{"formula": "CeNiRu2B2", "sg": "Cmmm", "xc": "r2SCAN", "K0 [GPa]": 214}
{"formula": "Pb3Tb14Se24", "sg": "C2", "xc": "G0W0 from r2SCAN", "remark": "4f levels left out", "quasi-particle gap from single-shot GW [eV]": 2.86}
{"formula": "ordered AgCd0.5Zn1.5GaS4", "sg": "P1", "xc": "HSE06", "calculated VBM–CBM gap [eV]": 2.63}
{"formula": "CaYNi", "sg": "Cmcm", "xc": "r2SCAN", "formation energy from the elements [eV atom⁻¹]": -0.22}
{"formula": "ZrSnO4", "sg": "Cmmm", "xc": "r2SCAN", "ionisation energy of a hydrogen-like donor [meV]": 21.3, "hydrogenic donor radius [Å]": 18.3, "static relative permittivity εr screening a point charge": 18.3}
{"formula": "AgMg2InSe4", "sg": "Cm", "case": "Ag self-interstitial (Ag_i)", "xc": "the study of a defect (r2SCAN+rVV10, against HSE06's band edges)", "defect formation energy at mid-gap under the most favorable growth conditions [eV]": 0.64, "formation energy of the interstitial with the Fermi level at midgap, referenced to the pure element [eV]": 0.64}
{"formula": "KBa3Mg8(PO4)8", "sg": "P-1", "xc": "r2SCAN0", "remark": "the magnetic order is undecided", "net magnetic moment μ [μB per atom]": 0.02}
{"formula": "CaDy2Te4", "sg": "P2/m", "xc": "r2SCAN", "remark": "4f levels left out", "calculated VBM–CBM gap [eV]": 0.92}
{"formula": "beta-ZnP2", "case": "Ni in an interstitial position (Ni_i)", "xc": "r2SCAN, against HSE06's band edges", "donor energy level below the bottom of the conduction band [eV]": 1.41, "ionization energy of the deepest defect level, measured from the nearer band edge [eV]": 0.03}
{"formula": "(001) Y2RhGa8 surface", "sg": "P4/mmm", "xc": "RPBE", "RPBE molecular adsorption energy of N2 [eV]": -0.23}
{"formula": "(221) Hf2ZrGe2 surface", "sg": "P4/mbm", "xc": "r2SCAN", "workfunction [eV]": 4.00}
{"formula": "Ba2AuInO4", "sg": "P4/mmm", "xc": "r2SCAN+rVV10", "volume per atom [Å³ per atom]": 18.2}
{"formula": "NaZnP", "sg": "P4/nmm", "xc": "derived from HSE06, and from the study of doping limits (r2SCAN, against HSE06's band edges)", "separation of the n-type and p-type Fermi-level pinning energies [eV]": 1.86}
{"formula": "PtTe", "sg": "R-3m", "case": "scheme: MBD-FI, parts: layers", "xc": "HSE06 without dispersion (on r2SCAN+D4's structures)", "exfoliation energy (HSE06, no vdW correction) [meV Å⁻²]": 20.2}
{"formula": "Ti2PtAl", "sg": "I4/mmm", "xc": "r2SCAN", "density ρ [g/cm^3]": 8.34, "E_hull (compound itself excluded from the hull) [meV per atom]": 104, "cohesion energy [eV atom⁻¹]": 5.36, "DOS at the Fermi level [per eV per atom]": 0.45}
{"formula": "Lu2SiO5", "sg": "P21/c", "xc": "r2SCAN+rVV10", "volume per atom [Å³ per atom]": 12.0, "measured": "volume = 12.04 Å³/atom (diffraction)"}
{"formula": "(010) SnW2O8 surface", "sg": "P2/c", "xc": "r2SCAN", "surface energy γ [J/m²]": 0.41}
{"formula": "Ba4B11O20F", "sg": "Cmc21", "xc": "DD-r2SCANH with spin-orbit coupling", "calculated VBM–CBM gap [eV]": 8.80}
{"formula": "Hf2SnO5", "sg": "Cmmm", "xc": "r2SCAN", "formation energy from the elements [eV atom⁻¹]": -2.95}
{"formula": "Ag16Cu8NiO4(PO4)7", "sg": "P1", "xc": "r2SCAN", "volume per atom [Å³ per atom]": 12.7}
{"formula": "Sr2V3O9", "sg": "Cc", "xc": "HSE06", "calculated lowest direct bandgap [eV]": 3.10}
{"formula": "HfTa2Te6", "sg": "C2/m", "xc": "r2SCAN+rVV10", "volume per atom [Å³ per atom]": 28.2}
{"formula": "realgar (As4S4)", "case": "Mo replacing As (Mo_As)", "xc": "r2SCAN+rVV10, against HSE06's band edges", "donor energy level below the bottom of the conduction band [eV]": 1.44, "acceptor level position above Ev [eV]": 1.60, "ionization energy of the deepest defect level, measured from the nearer band edge [eV]": 0.82}
{"formula": "CsK2CrO4", "sg": "I-42m", "xc": "r2SCAN+U", "remark": "the magnetic order is undecided", "net magnetic moment μ [μB per atom]": 0.12}